According to MS-PBEl, FeS (P6̄m2) (lattice fixed to that of TiS) has an electronic DOS in a window of about ±0.2 eV centered on the Fermi energy of 0.713 states/eV per atom, a Fermi-surface average of vF of 2.306 10⁵ m/s, a degree of spin polarisation around EF of -13.97 % and a largest local spin magnetic moment μ_spin of 3.424 μ_B. Measurements on unstrained FeS (P-62c) find an ordered moment of 3.21 μB (for Fe).

At the vdW-DF level, Pt₂SnS₂Se₄ (P3m1) (uniaxial strain ε = -2.4% along [11̄00]) shows an electronic DOS in a window of about ±0.2 eV centered on the Fermi energy of 0.099 states/eV per atom.

According to HSE06, SnCe (Pm3̄m) has an electronic DOS in a window of about ±0.2 eV centered on the Fermi energy of 1.168 states/eV per atom, a degree of spin polarisation around EF of 27.61 % and a largest local spin magnetic moment μ_spin of 1.083 μ_B.

At the PBEsol level, Al₃Cd₂ (P3̄m1) shows an electronic DOS in a window of about ±0.2 eV centered on the Fermi energy of 0.376 states/eV per atom.

According to r2SCAN, Ga₄Co₂Sc (R3̄m) (lattice fixed to that of ScIr₂Ga₄) has an electronic DOS in a window of about ±0.2 eV centered on the Fermi energy of 0.608 states/eV per atom, an isotropic shear modulus μ (Hill approximation) of 35.14 GPa, a Hill-averaged Young's modulus of 91.86 GPa, a C11 of 137.3 GPa, a C12 of 62.18 GPa and a C13 of 44.36 GPa.

At the HSE03+SOC level, W3S2 (I4/mmm) shows an electronic DOS in a window of about ±0.2 eV centered on the Fermi energy of 0.721 states/eV per atom.

At the r2SCAN level, AgCuZnGeTe4 (I-4) shows an electronic DOS in a window of about ±0.2 eV centered on the Fermi energy of 0.068 states/eV per atom.

According to HSE06, Al₂Ga₃V₃ (Pmmm) has an electronic DOS in a window of about ±0.2 eV centered on the Fermi energy of 0.453 states/eV per atom, an isotropic shear modulus μ (Hill approximation) of 68.91 GPa, a Hill-averaged Young's modulus of 178.4 GPa, a Poisson's ratio (Voigt–Reuss–Hill average) of 0.294, a speed of sound (longitudinal, polycrystalline) of 6.212 km/s and a shear sound speed (polycrystalline) of 3.355 km/s.

At the r2SCAN level, Fe₅Si (P4/mmm) shows an electronic DOS in a window of about ±0.2 eV centered on the Fermi energy of 0.482 states/eV per atom, a degree of spin polarisation around EF of -28.99 %, an isotropic shear modulus μ (Hill approximation) of 74.92 GPa, a Hill-averaged Young's modulus of 196.6 GPa, a C11 of 216.2 GPa and a C12 of 161.2 GPa.

At the SCAN level, NbO (Pm-3m) shows an electronic DOS in a window of about ±0.2 eV centered on the Fermi energy of 0.323 states/eV per atom.

According to HISS, Au8Ag (I4/mmm) (+0.5% uniaxial strain along [110]) (remark: doubtful) has an electronic DOS in a window of about ±0.2 eV centered on the Fermi energy of 0.225 states/eV per atom.

At the PBEsol level, Ni₂Co₂Fe (R3m) (ε_biax = -1.5% in the (0001) plane) shows an electronic DOS in a window of about ±0.2 eV centered on the Fermi energy of 1.137 states/eV per atom, a degree of spin polarisation around EF of -52.91 %, a largest local spin magnetic moment μ_spin of 2.095 μ_B, an E_strain of 6.397 meV per atom and a mean in-plane stress σ∥ (positive = tensile) of -7.555 GPa.

According to BEEF-vdW, Ni₂PdRhGe₂ (P4mm) has an electronic DOS in a window of about ±0.2 eV centered on the Fermi energy of 0.419 states/eV per atom.

At the r2SCAN level, Al₃Mg₄AgBa₂ (P4̄m2) shows an electronic DOS in a window of about ±0.2 eV centered on the Fermi energy of 0.527 states/eV per atom.

According to LDA, VHf₂S₂Se₄ (P3̄m1) (+1.6% [0001] uniaxial strain, lateral dimensions fixed) has an electronic DOS in a window of about ±0.2 eV centered on the Fermi energy of 0.250 states/eV per atom, a degree of spin polarisation around EF of 67.78 % and a largest local spin magnetic moment μ_spin of 1.118 μ_B.

At the WC level, ZrCo₂Si₂ (I4/mmm) shows an electronic DOS in a window of about ±0.2 eV centered on the Fermi energy of 0.524 states/eV per atom.

According to r²SCAN+rVV10, Co₃WSi₅ (I4̄m2) (ε_biax = +1.6% in the (001) plane) has an electronic DOS in a window of about ±0.2 eV centered on the Fermi energy of 0.263 states/eV per atom, an E_strain of 6.438 meV per atom and a mean in-plane stress σ∥ (positive = tensile) of 5.058 GPa.

According to r2SCAN, WC-type NbN (P6̄m2) (+2.25% shear deformation between [11̄00] and [0001]) has an electronic DOS in a window of about ±0.2 eV centered on the Fermi energy of 0.091 states/eV per atom, an E_strain of 3.910 meV per atom and a shear stress of 5.097 GPa.

According to HLE17, Cd₄Se₃Te (P4/mmm) has an electronic DOS in a window of about ±0.2 eV centered on the Fermi energy of 0.080 states/eV per atom.

At the rev-vdW-DF2 level, RuSe₄ (C2/m) ((001)-plane biaxial strain: +3%, cell clamped out of plane) shows an electronic DOS in a window of about ±0.2 eV centered on the Fermi energy of 0.305 states/eV per atom, an E_strain of 18.29 meV per atom and a mean in-plane stress σ∥ (positive = tensile) of 4.399 GPa.

According to BEEF-vdW, Ba2AgIn4Al3 (P-4m2) (remark: doubtful) has an electronic DOS in a window of about ±0.2 eV centered on the Fermi energy of 0.368 states/eV per atom.

According to LDA, In3GeN (Pm-3m) (at 12 GPa) has an electronic DOS in a window of about ±0.2 eV centered on the Fermi energy of 0.192 states/eV per atom.

According to r2SCAN, Sr2CrO3H (Immm) (remark: not the ground state) has an electronic DOS in a window of about ±0.2 eV centered on the Fermi energy of 0.088 states/eV per atom, a degree of spin polarisation around EF of 100 %, an isotropic shear modulus μ (Hill approximation) of 76.03 GPa, a Hill-averaged Young's modulus of 188.2 GPa, a largest local spin magnetic moment μ_spin of 2.338 μ_B and a Poisson's ratio (Voigt–Reuss–Hill average) of 0.237.

At the PBEsol level, BiMg₅Ga₂ (I4/mmm) ((001)-plane biaxial strain: +1.6%, cell clamped out of plane) shows an electronic DOS in a window of about ±0.2 eV centered on the Fermi energy of 0.422 states/eV per atom, an E_strain of 3.324 meV per atom and a mean in-plane stress σ∥ (positive = tensile) of 1.524 GPa.